Task: estimate the optB88-vdW result for tetragonal CsRbIrCl<sub>4</sub>Br<sub>2</sub> [I-4m2, tetragonal] (+3.6% isotropic strain within the (001) plane) (remark: doubtful: the smearing may have much effect on the result).
Answer: magnetic moment per atom 0.00 μB per atom

Task: estimate the r2SCAN+rVV10 result for ZnSnSCl2 [Cmcm] (+1.6% uniaxial strain along [001]).
Answer: mean atomic volume 22.5 Å^3/atom

Task: estimate the GGA-PBEsol result for Co2FeSi [Fm-3m] (+1.5% uniaxial strain along [111]).
Answer: DOS within ~0.2 eV of E<sub>F</sub> 1.249 states/eV per atom, average Fermi velocity 2.058 10⁵ m/s, spin polarization ratio near the Fermi energy -70.53 %, largest on-site spin moment 2.680 μ_B, magnetocrystalline anisotropy K per atom (K > 0 for an easy axis) 0.018 meV per atom and magnetocrystalline anisotropy energy per unit volume (positive values favor an easy axis) 0.269 MJ/m³
Experimentally, unstrained Co2FeSi (L2_1 full Heusler, Fm-3m) has an ordered moment of 2.6 μB (for Fe, 300 K, XMCD at L2).

Q: What does HSE06 hybrid DFT give for rhombohedral In<sub>2</sub>Al<sub>5</sub>N<sub>6</sub>As [R3m, rhombohedral]?
A: The calculated VBM–CBM gap is 0.00 eV.